First-principles data

Crystal  Space group  System  Theory  Remark  Result  measured
hexagonal CaRbAs  P6<sub>3</sub>/mmc  temperature: 900, bands: hse06, carriers: holes, doping: 19  perturbation theory (r2SCAN)  -  electronic contribution to the dielectric constant as entered in AMSET 7.1  -
tetragonal Co<sub>7</sub>Mn  I4/mmm  -  r2SCAN, with independent particles  -  film extinction coefficient at 193 nm 1.79; n (film, λ = 193 nm) 1.26  -
MgGa2SiN4  I-42m  (102) surface  r2SCAN  -  ionization potential 5.3 eV  -
zircon-type ErPO<sub>4</sub>  -  -  r2SCAN  -  formation energy from the elements -3.3 eV atom⁻¹  formation enthalpy = -1985 kJ/mol (powder, 298 K, oxide-melt drop solution calorimetry)
hexagonal InCo  P6/mmm  -  r2SCAN  -  bulk modulus B<sub>0</sub> 101 GPa  -
monoclinic Ga<sub>5</sub>As<sub>3</sub>Se<sub>3</sub>  Cm  (010) facet  r2SCAN  -  ionization potential 5.7 eV  -
CuGa3As2Se2  P-4m2  -  r2SCAN  -  bulk modulus B<sub>0</sub> 71 GPa  -
Ba2BiSbO6  R-3  -  r2SCANh, of the electrons alone, at long wavelengths  -  double refraction 0.030; index of refraction 2.155  -
monoclinic Ru<sub>3</sub>Ba<sub>2</sub>O<sub>8</sub>  C2/m  -  r2SCAN  -  mass density 6.03 g cm⁻³; E<sub>hull</sub> (compound itself excluded from the hull) 67 meV per atom; atomisation energy per atom 5.30 eV atom⁻¹  -
tetragonal PbBe<sub>2</sub>SiP<sub>4</sub>  I-4  -  HSE06  -  calculated smallest direct gap 1.39 eV  -
rhombohedral InYSe<sub>2</sub>  R-3m  -  an optimally tuned hybrid with spin-orbit coupling  -  calculated electronic band gap 1.4 eV  -
monoclinic HgAg<sub>2</sub>SiSe<sub>3</sub>S  Cm  -  r2SCAN+rVV10  -  formation energy from the elements -0.3 eV atom⁻¹  -
rhombohedral Ni<sub>3</sub>Se<sub>2</sub>  R32  (01-12) facet, no spin  r2SCAN  -  work function φ 4.9 eV  -
hexagonal ordered GaTe<sub>0.25</sub>Se<sub>0.75</sub>  P6<sub>3</sub>mc  -  r2SCAN+D4  -  static dielectric constant κ 9  -
antiperovskite Lu3AlC  Pm-3m  -  r2SCAN  -  bulk modulus B<sub>0</sub> 95 GPa  -
orthorhombic In<sub>4</sub>Te<sub>3</sub>  Pnnm  -  Boltzmann equation in r2SCAN+rVV10  -  ratio of coherence conductivity κ<sub>c</sub> to total lattice thermal conductivity κ<sub>L</sub> at 300 K (BTE with the r2SCAN functional) 17.31 %; ratio of maximum to minimum directional lattice thermal conductivity at 300 K from the Boltzmann transport equation with the r2SCAN functional 1.84; lattice thermal conductivity along the least conductive direction at 300 K (BTE, r2SCAN) 0.49 W/m-K; average phonon broadening relative to mode frequency at 300 K from the BTE with the r2SCAN functional 3.64 %; κ<sub>l</sub>,avg (300 K, phonon BTE, r2SCAN) 0.67 W/m-K  -
orthorhombic Pd<sub>3</sub>Te<sub>2</sub>  Cmcm  -  r2SCAN+rVV10  -  magnetization M 0.0 μB per atom  -
TiW2O8  C2/m  -  r2SCAN+rVV10  -  magnetization M 0.0 μB per atom  -
double perovskite WMgBa<sub>2</sub>O<sub>6</sub>  Fm-3m  -  r2SCAN0, of the electrons alone, at long wavelengths  -  double refraction 0.000; index of refraction 1.969  -
V6AlSn  P4/mmm  -  r2SCAN  -  volume 15 Å^3/atom  -
cubic PaYBa<sub>2</sub>O<sub>6</sub>  Fm-3m  -  r2SCAN  -  volume 17 Å^3/atom  -
orthorhombic Nb<sub>5</sub>Ge  Cmmm  -  isotropic Eliashberg theory in r2SCAN  -  T<sub>c</sub> (isotropic Migdal–Eliashberg) 2.1 K  -
Ca2Pd3  Immm  -  r2SCAN  -  volume 21 Å^3/atom  -
orthorhombic PdSe2  Pbca  -  r2SCAN  -  shear modulus μ 19 GPa; elastic modulus (E) 49 GPa  -
orthorhombic VMgO<sub>3</sub>  Cmcm  -  Boltzmann equation in r2SCAN+U  without scattering by spins  ratio of maximum to minimum directional lattice thermal conductivity at 300 K from the Boltzmann transport equation with r2SCAN+U 1.36; minimum over directions of the lattice thermal conductivity κ<sub>l</sub> at 300 K from Boltzmann transport using r2SCAN with a Hubbard U correction 10.63 W/m-K; mean phonon thermal conductivity κ<sub>ph</sub> at 300 K calculated using r2SCAN with a Hubbard U correction 13.0 W/m-K  -
triclinic Bi<sub>3</sub>Sr<sub>5</sub>O<sub>12</sub>  P-1  -  r2SCAN, for the best-conducting or the mean polarisation  -  photon energy at which the interband ε<sub>2</sub> reaches 1 for the best-conducting or the mean polarization 1.49 eV; ħω_p of the lowest plasmon (most conductive polarisation or polarisation average) 0.78 eV  -
Ca3In2Ge3O12  Ia-3d  -  r2SCANh  -  static dielectric constant κ 10  -
tetragonal GaBe<sub>2</sub>CuSe<sub>4</sub>  I-42m  -  HSE06  -  calculated electronic band gap 2.8 eV  -
hexagonal Fe<sub>6</sub>ZrGe<sub>6</sub>  P6/mmm  (11-20) facet  r2SCAN  -  surface energy σ 1.6 J/m^2  -
orthorhombic CdNdKTe<sub>3</sub>  Cmcm  -  HSE06  4f levels left out  calculated smallest direct gap 2.20 eV  -
Fe5Co3  Im-3m  -  r2SCAN, at 300 K with vibrations  -  V(300 K) from r2SCAN with phonon contributions 11.52 Å^3/atom  -
rhombohedral GaGd<sub>3</sub>O<sub>6</sub>  R-3  -  r2SCAN  -  site magnetic moment (max.) 6.84 μ_B; magnetization 0.00 T; ferromagnetic stabilization energy relative to the lowest competing magnetic order -4 meV per magnetic atom  -